Computed values

| Compound | Space group | Case | Method | Remark | Result | experiment |
|---|---|---|---|---|---|---|
| As2 B4 P1 Sb1 | R3m, no. 160 | (11-20) surface plane, t_film = 8.5 Å | r²SCAN | - | electron affinity 4.7 eV | - |
| As2 Ge2 Hf1 Zr1 | P4mm, no. 99 | antimony substitutional on arsenic (Sb_As) (5-fold site), substituted fraction x = 1/8 | HSE06 | - | density of states within about 0.4 eV of the Fermi level 0.267 states/eV per atom | - |
| Ca1 Mn1 Sb2 | P4/nmm, no. 129 | (100) surface plane, t_film = 10.7 Å | HISS | not the ground state | calculated band gap 0.0 eV | - |
| Lu1 Sn2 Zn1 | P4/nmm, no. 129 | (100) surface plane, t_film = 4.3 Å | LDA | - | work function 4.3 eV | - |
| Mo1 Pt8 | I4/mmm, no. 139 | (100) surface plane, t_film = 8.3 Å | SCAN+rVV10 | - | density of states within about 0.2 eV of the Fermi level 1.008 states/eV per atom | - |
| As2 Nb7 P6 Ta1 | Cm, no. 8 | neutral niobium vacancy (V_Nb) (site 2 of 7), vs. pure elements, 32 atoms/cell | PBEsol | - | formation energy 4.5 eV | - |
| Cu1 F11 Na1 Zr2 | P-1, no. 2 | neutral zirconium self-interstitial (Zr_i), 30-atom simulation cell | r2SCAN+rVV10 | - | net spin moment of the cell 0.000 μB; largest spin moment on one atom 0.000 μB | - |
| Au1 Cl4 K1 | P21/c, no. 14 | - | PBEsol | - | lattice constant a 8.797 Å; lattice constant b 6.346 Å; lattice constant c 12.12 Å; β of the conventional cell 96.06 ° | a = 8.619, b = 6.35, c = 12.169 Å (178 K, X-ray diffraction, on the paper's own axes) |
| Y8As4PSe3 | R-3m | neutral Y vacancy (next to 3 As, 1 P and 2 Se), 32-atom cell, from the pure elements | r²SCAN | - | formation energy 3.4 eV | - |
| PtAuGa2 | Pmc21 | (010) surface, 12.7 Å film | r2SCAN+SOC | - | work function 4.6 eV | - |
| C15 ScIr2 | Fd-3m | neutral Sc vacancy, 24-atom cell | r²SCAN | - | mean outward shift of the defect site's first shell of neighbours -0.047 Å; largest shift of a host atom 0.327 Å | - |
| Al1 Au2 Ca1 Ga1 | P4/nmm, no. 129 | (100) surface plane, t_film = 4.3 Å | r2SCAN+SOC | - | surface energy 0.9 J/m² | - |
| Cu4 Hf2 Ni3 | C2/m, no. 12 | - | PBEsol | without LO-TO splitting | highest zone-center phonon frequency 385 cm⁻¹ | - |
| Ag5 Cl5 Hg4 P8 | C2/m, no. 12 | neutral interstitial copper (Cu_i), vs. pure elements, 44 atoms/cell | LDA | doubtful: it includes the strain energy of another functional's geometry | formation energy 0.6 eV | - |
| Co3 Mo1 Ru3 W1 | P-6m2, no. 187 | nickel substitutional on ruthenium (Ni_Ru), substituted fraction x = 1/9 | WC | doubtful: it includes the strain energy of another functional's geometry | substitution energy -0.2 eV | - |
| Ge1 Sc2 Te1 | R-3m, no. 166 | arsenic substitutional on tellurium (As_Te), substituted fraction x = 1/7 | PBEsol | - | substitution energy 0.3 eV | - |
| Cr3 Hf2 N7 Ti2 | R3m, no. 160 | - | MACE-MPA-0 (machine-learned potential) | - | shear modulus (Hill average) 102.7 GPa; Young's modulus (Hill average) 268.6 GPa; elastic constant C11 366.5 GPa; elastic constant C12 161.4 GPa; elastic constant C13 164.2 GPa; elastic constant C33 382.7 GPa | - |
| Cd1 Cs1 Li1 Te2 | I-4m2, no. 119 | (100) surface plane, t_film = 6.9 Å | r2SCAN+SOC | doubtful: it includes the strain energy of another functional's geometry | surface energy 0.4 J/m² | - |
| Pt1 Sc6 Sn2 | P31m, no. 157 | cadmium substitutional on tin (Cd_Sn), substituted fraction x = 1/12 | PBEsol | - | substitution energy 1.4 eV | - |
| Al1 Cu1 Pd1 Zn1 | P4mm, no. 99 | (110) surface plane, t_film = 12.9 Å | PBEsol | - | calculated band gap 0.0 eV | - |
| Al2 As3 Ga4 P3 | C2, no. 5 | - | GFN1-xTB (tight binding) | - | longitudinal speed of sound in a polycrystal 5.086 km/s; transverse speed of sound in a polycrystal 2.882 km/s; elastic Debye temperature 337.9 K | - |
| Ag1 Al6 Cu2 Ni1 | Cm, no. 8 | (010) surface plane, t_film = 8.2 Å | r²SCAN | - | work function 4.7 eV | - |
| Mg1 Se2 Zn1 | Pna21, no. 33 | (110) surface plane, t_film = 10.7 Å | PBEsol+U | doubtful: it includes the strain energy of another functional's geometry | surface energy 0.6 J/m² | - |
| CaAu10Ag2 | P-1 | Li substituting for Ag, 1 in 4 | PBEsol | doubtful | density of states within about 0.4 eV of the Fermi level 0.265 states/eV per atom | - |